DFT results

We ran r2SCAN+U on Fe8Sr12O27 [P-1] and found that its density is 5.32 g/cm³, its energy relative to competing phases is -1 meV/atom and its electronic DOS g(EF) is 0.08 per eV per atom.
We ran DFT-HSE06 on Nb3Bi5O15 [Pnc2] and found that its calculated band gap is 2.56 eV.
We ran DFT-r2SCAN on the (010) surface of HoTaO4 [C2/c] and found that its surface energy is 0.83 J m⁻².
When PbTl2O4(111) surface [Fd-3m] is calculated with DFT-r2SCAN, the ionization energy is 4.92 eV.
When ordered Mg0.25Zn0.75Te(102) surface [I-42m] is calculated with r2SCAN+rVV10, the ionization energy is 5.57 eV.
Measurements on V3Si (Pm-3n) find a Young's modulus of 213 GPa (ultrasonic). We ran DFT-r2SCAN on V3Si [P4_2/n] and found that its shear modulus is 52 GPa and its E is 143 GPa.
We ran DFT-r2SCAN on the (110) surface of Sr5Ge2N6 [C2/c] and found that its surface energy is 0.86 J m⁻².
When LaAu3Si2 [C2/m] is calculated with DFT-r2SCAN, the density is 11.02 g/cm³, the energy relative to competing phases is 39 meV/atom, the atomisation energy per atom is 4.46 eV/atom and the electronic DOS g(EF) is 0.33 per eV per atom.
When Rh2MnO4 [Fd-3m] is calculated with r2SCAN+U with the gap of HSE06, with independent particles, the film k at 365 nm is 0.37 and the refractive index n of the film at 365 nm is 3.01.
When Sn2CdSb2 [R-3m] is calculated with r2SCAN+rVV10, from the optical spectrum, the intraband plasma energy ħω_p is 5.99 eV.
We ran DFT-HSE06 on SnZnO2 [C2/m] and found that its calculated smallest direct band-gap energy Eg,dir is 2.81 eV.
When Zr3S4(111) surface [Cmmm] is calculated with DFT-r2SCAN, the workfunction is 3.84 eV.
When Ti4O [P2/c] is calculated with DFT-r2SCAN, the net magnetization is 0.00 μB/atom.
When Al2Zr3N [P4_132] is calculated with DFT-r2SCAN, the shear modulus is 92 GPa and the E is 229 GPa.
When Na2CsAsO4 [I-42m] is calculated with DFT-r2SCAN, the LTC in the direction of easiest heat flow at 300 K from the phonon Boltzmann equation at the r2SCAN level is 1.64 W m-1 K-1.
We ran r2SCAN with the gap of HSE06, with independent particles on Al2MnSi [P4_2nm] and found that its film k at 365 nm is 2.16 and its refractive index n of the film at 365 nm is 4.45.